Calculated properties

Q: What does GFN1-xTB (tight binding) give for rock salt InN (remark: without LO-TO splitting)?
A: The maximum zone-center phonon frequency (no LO-TO splitting) is 257 cm-1.
Measurements on InN (F-43m) find a highest zone-centre phonon of 457 cm⁻¹ (film, Raman scattering).

Task: estimate the r2SCAN result for Al7P4Sb3 (R3).
Answer: electron effective mass m* 0.32 m₀

Q: What does HSE12s give for InBSb2 (#156)?
A: The near-Fermi-level density of states (DOS, window half-width ≈ 0.2 eV) is 0.296 states/eV per atom.

Task: estimate the LDA result for Fe4PtPd (#216) (+1% uniaxial deformation along [001]).
Answer: net magnetic moment μ 1.60 Bohr magnetons per atom

Task: estimate the r2SCAN result for C14H18Br2At2N2 (#2) (-0.75% uniaxial deformation along [100]).
Answer: theoretical minimum direct band gap 2.725 eV

Task: estimate the PBEsol result for ordered Cs0.4Na0.2Li0.4Br (#1) (P1 configuration).
Answer: E_f -1.76 eV per atom

Task: estimate the HSE06 result for Ba3ZrTi2O9 (#25).
Answer: theoretical band-gap energy 3.61 eV

Task: estimate the PET-MAD-S 1.6 (machine-learned potential) result for MoP (#187) ((11-20) in-plane biaxial strain of -2%).
Answer: strain energy E_s 16.72 meV atom⁻¹ and average in-plane stress (σ_xx + σ_yy)/2 (tensile > 0) -9.765 GPa

Task: estimate the PBEsol result for GdAu6Si2 (#123).
Answer: E_f -0.39 eV per atom

Q: What does HSE06 give for In3AuAl3Ge2 (#189) ((10-10) in-plane biaxial strain of +1.2%)?
A: The theoretical band-gap energy is 0.00 eV.

Q: What does HSE06+D3 give for C10H14MgN4O8 (#2) ((001) in-plane biaxial strain of -1.5%)?
A: The a-axis lattice constant is 5.177 angstrom, the b-axis length is 7.178 angstrom, the lattice constant c is 9.631 angstrom, the mass density is 1.696 g/cm^3, the average distance from each atom to its closest neighbor is 1.140 angstrom and the d_min(H–first shell) is 0.972 angstrom.

Q: What does HSE06 give for CaRh3Ge2 (#191) (-1% uniaxial deformation along [0001])?
A: The theoretical band-gap energy is 0.00 eV.

Task: estimate the HSE12 result for LiNbIrAl (#216).
Answer: mean atomic volume 14.2 Å^3/atom

Task: estimate the MACE-MPA-0 (machine-learned potential) result for Ba2PdNiSb2 (#187).
Answer: c44 21.08 GPa, Voigt-Reuss-Hill Poisson ratio ν_VRH 0.312, aggregate compressional wave velocity V_P 3.454 km s⁻¹, aggregate shear-wave velocity V_S 1.805 km s⁻¹ and Θ_D (elastic) 194.9 K

Q: What does mBJ give for K2TeI6 (R-3)?
A: The theoretical minimum direct band gap is 2.224 eV.

Task: estimate the PBEsol result for Co2Al2Si (#164).
Answer: E_f -0.59 eV per atom

Q: What does rVV10 give for C16H20S2 (#2) (remark: doubtful: the cell isn't fully relaxed)?
A: The lowest optical-branch frequency at the BZ center (negative for an imaginary mode) is 50.21 cm-1.

Task: estimate the r²SCAN+SOC result for MoOs3 (Pmmn).
Answer: mean atomic volume 14.4 Å^3/atom

Task: estimate the LDA result for Na4SO5 (#79).
Answer: electron effective mass m* 0.50 m₀

Q: What does PBEsol+DMFT give for SrPd4O8 (#166) ((0001) in-plane biaxial strain of -1.5%)?
A: The largest paramagnetic-state d-shell local moment at long times is 1.523 μ_B and the largest instantaneous d-electron local moment is 1.643 μ_B.

Q: What does HSE06 give for Ca3SiO (#74) (+1% uniaxial deformation along [010])?
A: The theoretical minimum direct band gap is 0.574 eV, the strain energy E_s is 0.707 meV atom⁻¹ and the uniaxial stress (+ tensile, − compressive) is 1.165 GPa.
Measurements on unstrained Ca3SiO (Imma) find a band gap of 0.87 eV (powder, diffuse reflectance).

Q: What does LDA give for In3Sb2As (I4/mmm)?
A: The near-Fermi-level density of states (DOS, window half-width ≈ 0.2 eV) is 0.581 states/eV per atom.

Q: What does r2SCAN give for HgTlN3O6 (#146)?
A: The theoretical minimum direct band gap is 2.221 eV.

Q: What does rVV10 give for C2As4O4Se3 (C2/c)?
A: The electron effective mass m* is 1.45 m₀.

Q: What does r²SCAN+D3(BJ) give for ZrMo2Se8 (P-3m1)?
A: The E_f is -0.38 eV per atom.

Q: What does PBEsol+SOC give for MnCoPd2Ni2 (P2/m)?
A: The near-Fermi-level density of states (DOS, window half-width ≈ 0.2 eV) is 1.133 states/eV per atom, the max. atomic spin moment m_s is 3.230 μ_B and the largest magnitude of the atomic orbital moment μ_L is 0.074 μ_B.

Q: What does GW (G₀W₀@r²SCAN) give for SrInAlS4 (#125)?
A: The theoretical minimum direct band gap is 4.235 eV.

Q: What does HSE06 give for Ti5WZn2 (#139)?
A: The near-Fermi-level density of states (DOS, window half-width ≈ 0.2 eV) is 0.782 states/eV per atom.

Task: estimate the r2SCAN result for ordered CuAlS0.5Se1.5 (#1).
Answer: E_f -0.81 eV per atom

Task: estimate the PBEsol+DMFT result for ordered Ta0.5Nb0.5S2 (#10).
Answer: largest paramagnetic-state d-shell local moment at long times 0.174 μ_B, largest instantaneous d-electron local moment 1.682 μ_B and quasiparticle mass enhancement 1.076

Q: What does optB86b-vdW give for PbZrO3 (#99)?
A: The electron effective mass m* is 0.33 m₀.

Q: What does HSE06 give for Pb2ZnReO6 (#87)?
A: The net magnetic moment μ is 0.10 Bohr magnetons per atom.